Al2BP3 [C2221] (C2221 order) was studied in PBE+D3(BJ) (remark: doubtful: it includes the strain energy of another functional's geometry), where its energy of formation equals -0.40 eV per atom.
NiAuSn8 [C222] was studied in PBE, where its energy of formation equals -0.04 eV per atom.
Within PBEsol, Cr3NiPb4 [P-3m1] is found to have an energy of formation of 0.58 eV per atom.
K₂SnGeCl₆ [Pm, #6] was studied in PBEsol, where its energy of formation equals -1.40 eV per atom.
RhNi₅Cu₂Al₈ [Cmmm, #65] was studied in PBEsol, where its energy of formation equals -0.61 eV per atom.
NbWAsP₃ [Cm, #8] was studied in PBEsol, where its energy of formation equals -0.55 eV per atom.
La₃Co₄Pt₂Ge₆ [P4mm, #99] was studied in PBE, where its energy of formation equals -0.69 eV per atom.
LuCo₂SnGe [I4mm, #107] was studied in PBE, where its energy of formation equals -0.38 eV per atom.
Within r²SCAN, SnGeCO [P3m1, #156] is found to have an energy of formation of 0.15 eV per atom.
Within PBE, K₄PtPd [R3̄m, #166] (remark: doubtful: it includes the strain energy of another functional's geometry) is found to have an energy of formation of 0.04 eV per atom.
SrTiGa4 [P6/mmm] was studied in PET-OMat-S (machine-learned potential), where its energy of formation equals -0.29 eV per atom.
HfTlAlBi2 [P-4m2] was studied in PET-OMAD-S (machine-learned potential), where its energy of formation equals 0.14 eV per atom.
A15 Mo3Ga [Pm-3n] was studied in PBE (remark: doubtful: it includes the strain energy of another functional's geometry), where its energy of formation equals -0.15 eV per atom. Measurements on Mo3Ga (Pm-3n) find a formation enthalpy of -66.4 kJ/mol (powder, high-temperature direct synthesis calorimetry).
Within PBEsol, TaNbGa₆ [P4/mmm, #123] is found to have an energy of formation of -0.31 eV per atom.
NaMn₅O₈ [Pmna, #53] was studied in PBE+U, where its energy of formation equals -1.97 eV per atom.
Within PBEsol, CrFeCuIn [P4mm, #99] (remark: not the ground state) is found to have an energy of formation of 0.41 eV per atom.